Computed values

With DFT-LDA, we obtain for MnN [No. 139] ((100) biaxial strain, ε = -1%) a mean density of states in a window of roughly ±0.4 eV centred on EF of 0.772 states/eV per atom and a maximum local spin moment of 2.562 μ_B. When unstrained MnN (theta-MnN, tetragonally distorted NaCl type, I4/mmm) is measured, the ordered moment is 3.3 μB (for Mn, 300 K, neutron powder diffraction). Calculations on BiTe [No. 216] with DFT (PBEsol) yield a mean density of states in a window of roughly ±0.4 eV centred on EF of 0.795 states/eV per atom and an E − E_rocksalt of 340.4 meV/atom. Calculations on CrTi2HfC2N2 [No. 8] (Cm ordering, 58% unlike pairs) with DFT (PBEsol) yield a mean density of states in a window of roughly ±0.4 eV centred on EF of 0.275 states/eV per atom, a spin polarization ratio near the Fermi energy of -13.54 %, a maximum local spin moment of 2.095 μ_B and a total energy with respect to the Cm configuration with 29% unlike-atom pairs of 4.818 meV/atom. Calculations on MoCoPt6 [No. 123] with HSE06 hybrid DFT (remark: not the ground state) yield a mean density of states in a window of roughly ±0.4 eV centred on EF of 0.566 states/eV per atom and a maximum local spin moment of 2.222 μ_B. Calculations on HfNi6Ge6 [No. 191] with HSE06 hybrid DFT yield a mean density of states in a window of roughly ±0.4 eV centred on EF of 0.388 states/eV per atom. Calculations on TiAg6Al5 [No. 65] (+1.5% (001) biaxial strain, out-of-plane dimension fixed) with r2SCAN meta-GGA yield a mean density of states in a window of roughly ±0.4 eV centred on EF of 0.414 states/eV per atom, an E_strained − E_unstrained of 5.202 meV/atom and a direction-averaged in-plane stress σip (positive for tension) of 3.269 GPa. With GFN1-xTB (tight binding), we obtain for TiPtS4 [I41md] a mean density of states in a window of roughly ±0.4 eV centred on EF of 0.518 states/eV per atom. Calculations on Ta2Zr2S6TeSe [No. 8] with r2SCAN meta-GGA yield a mean density of states in a window of roughly ±0.4 eV centred on EF of 0.407 states/eV per atom. Calculations on Ta3CuAu2Zn6 [No. 65] with HSE06 hybrid DFT yield a mean density of states in a window of roughly ±0.4 eV centred on EF of 0.301 states/eV per atom. Calculations on TaNbCN [No. 11] with r2SCAN meta-GGA yield a mean density of states in a window of roughly ±0.4 eV centred on EF of 0.283 states/eV per atom and a configurational energy (C2/m ordering taken as zero) of -1.729 meV/atom. Calculations on TiPdGe [Pnma] with vdW-DF3-opt1 yield a mean density of states in a window of roughly ±0.4 eV centred on EF of 0.489 states/eV per atom. With optB86b-vdW, we obtain for Ca2LuPt7P3 [No. 119] a mean density of states in a window of roughly ±0.4 eV centred on EF of 0.318 states/eV per atom. Calculations on FePd5Sb [No. 123] (-0.75% [110] uniaxial strain) with DFT (PBEsol) yield a mean density of states in a window of roughly ±0.4 eV centred on EF of 0.541 states/eV per atom, a maximum local spin moment of 3.416 μ_B, an E_strained − E_unstrained of 0.497 meV/atom and a stress along the uniaxial loading direction (positive for tension) of -1.315 GPa. Calculations on IrNi3Au6Al2 [No. 156] with AM05 yield a mean density of states in a window of roughly ±0.4 eV centred on EF of 0.678 states/eV per atom. Calculations on V3Mn2ReCo3Pt3 [P-1] (+0.75% biaxial strain in the (100) plane) with DFT (PBEsol) (remark: doubtful) yield a mean density of states in a window of roughly ±0.4 eV centred on EF of 0.845 states/eV per atom, a spin polarization ratio near the Fermi energy of -2.73 %, a maximum local spin moment of 2.243 μ_B, an E_strained − E_unstrained of 2.250 meV/atom and a direction-averaged in-plane stress σip (positive for tension) of 3.759 GPa. With HSE06 hybrid DFT, we obtain for MgZrGa6 [No. 12] (P4/mmm configuration) a mean density of states in a window of roughly ±0.4 eV centred on EF of 0.338 states/eV per atom. Calculations on Ti3GaN2 [No. 194] with r2SCAN meta-GGA yield a mean density of states in a window of roughly ±0.4 eV centred on EF of 0.469 states/eV per atom. Calculations on Ta3NbCo8Ga4 [No. 221] (spin polarisation off) with DFT (PBEsol) yield a mean density of states in a window of roughly ±0.4 eV centred on EF of 1.043 states/eV per atom and a total energy with respect to the ferromagnetically initialised solution of 55.76 meV per Co atom. Calculations on Zr4GaB [No. 124] with DFT (PBEsol) yield a mean density of states in a window of roughly ±0.4 eV centred on EF of 1.067 states/eV per atom. With BEEF-vdW, we obtain for Ga5AlN3P3 [No. 156] (constrained to the Ga5AlN3As3 lattice) a mean density of states in a window of roughly ±0.4 eV centred on EF of 0.085 states/eV per atom. With HSE06+D3(BJ), we obtain for NbPt4Se8Te2 [No. 156] (2 GPa) a mean density of states in a window of roughly ±0.4 eV centred on EF of 0.267 states/eV per atom. Calculations on V2Mo2SeTe7 [P3m1] with DFT-LDA yield a mean density of states in a window of roughly ±0.4 eV centred on EF of 0.457 states/eV per atom, a spin polarization ratio near the Fermi energy of -6.90 % and a maximum local spin moment of 0.670 μ_B. Calculations on MgTlO6Br [No. 149] with r2SCAN-L yield a mean density of states in a window of roughly ±0.4 eV centred on EF of 0.494 states/eV per atom. Calculations on Co3Ag6Sn2Bi [No. 156] with DFT (PBEsol) yield a mean density of states in a window of roughly ±0.4 eV centred on EF of 0.735 states/eV per atom, a spin polarization ratio near the Fermi energy of -32.90 % and a maximum local spin moment of 1.153 μ_B.